Q: What does r²SCAN+D3(BJ) give for Bi2Sb2Se3Te3 (R3m)?
A: The a is 4.209 Å and the unit-cell edge length c is 60.34 Å.

Task: estimate the DFT (PBEsol) result for Ge substituting for Bi (site 2 of 3) in a sheet of In2SbBi (1 in 6).
Answer: a 4.742 Å, vertical distance between the top and bottom atoms 13.43 Å, ⟨dNN⟩ (dopant site, 4-fold coordination) 2.898 Å and relative change in area per atom -1.196 %

Q: What does DFT (PBEsol) give for a strontium substitutional (Sr_La) in lanthanum (I4/mmm) (1-in-36 replacement)?
A: The a is 3.635 Å, the unit-cell edge length c is 5.151 Å, the ⟨dNN⟩ (dopant site, 12-fold coordination) is 3.774 Å and the relative change in volume per atom is 0.843 %.

Q: What does r2SCAN meta-GGA give for cadmium indium sulfide (Ama2)?
A: The a is 8.074 Å, the length of lattice vector b is 8.084 Å, the unit-cell edge length c is 11.26 Å, the ρ is 4.250 g cm⁻³, the mean nearest-neighbour distance is 2.467 Å and the average distance between In and its 4 nearest neighbours is 2.489 Å.
In experiments on CdIn2S4 (cadmoindite, Fd-3m), the density is 4.85 g/cm³ (given as specific gravity).

Q: What does rev-vdW-DF2 give for a copper-for-iron substitution (Cu_Fe) in CdI2-type iron(II) iodide (1-in-8 replacement)?
A: The a is 3.968 Å, the unit-cell edge length c is 6.594 Å, the ⟨dNN⟩ (dopant site, 6-fold coordination) is 2.802 Å and the relative change in volume per atom is -0.131 %.

Q: What does DFT (PBE) give for FeB-type titanium monosilicide?
A: The a is 6.532 Å, the length of lattice vector b is 3.647 Å, the unit-cell edge length c is 5.006 Å, the ρ is 4.230 g cm⁻³, the mean nearest-neighbour distance is 2.487 Å and the minimum interatomic distance is 2.406 Å.
As measured, it has a = 6.55, b = 3.64, c = 4.99 Å (published cell of synthetic TiSi, on the paper's own axes) and a density of 4.21 g/cm³ (X-ray).

Task: estimate the DFT (PBEsol) result for Mg substituting for In (next to 4 As) in In2Ga2As3Sb (R3m) (1 in 8).
Answer: a 4.221 Å, unit-cell edge length c 41.69 Å, ⟨dNN⟩ (dopant site, 4-fold coordination) 2.563 Å and relative change in volume per atom -0.506 %

Q: What does r2SCAN meta-GGA give for a nanosheet of gallium telluride?
A: The a is 4.093 Å, the length of lattice vector b is 7.078 Å, the mean nearest-neighbour distance is 2.553 Å, the vertical distance between the top and bottom atoms is 4.941 Å and the average distance between Ga and its 4 nearest neighbours is 2.613 Å.

Task: estimate the DFT (PBEsol) result for a silicon-for-gallium substitution (Si_Ga) in ordered Ga0.5Al0.5N (Pmn2_1) (1-in-8 replacement).
Answer: a 3.144 Å, length of lattice vector b 5.433 Å, unit-cell edge length c 5.109 Å, ⟨dNN⟩ (dopant site, 4-fold coordination) 1.784 Å and relative change in volume per atom -0.009 %

Task: estimate the DFT (PBE) result for Li4AgCuBi2 (R3m).
Answer: a 4.735 Å and unit-cell edge length c 23.19 Å

Task: estimate the DFT (PBE) result for zinc silicon nitride (P3m1).
Answer: a 3.070 Å, unit-cell edge length c 5.266 Å, ρ 4.692 g cm⁻³, mean nearest-neighbour distance 1.791 Å and average distance between Zn and its 4 nearest neighbours 1.997 Å

Task: estimate the DFT (PBE) result for CdMg2O3 (I-4m2).
Answer: a 3.371 Å and unit-cell edge length c 14.43 Å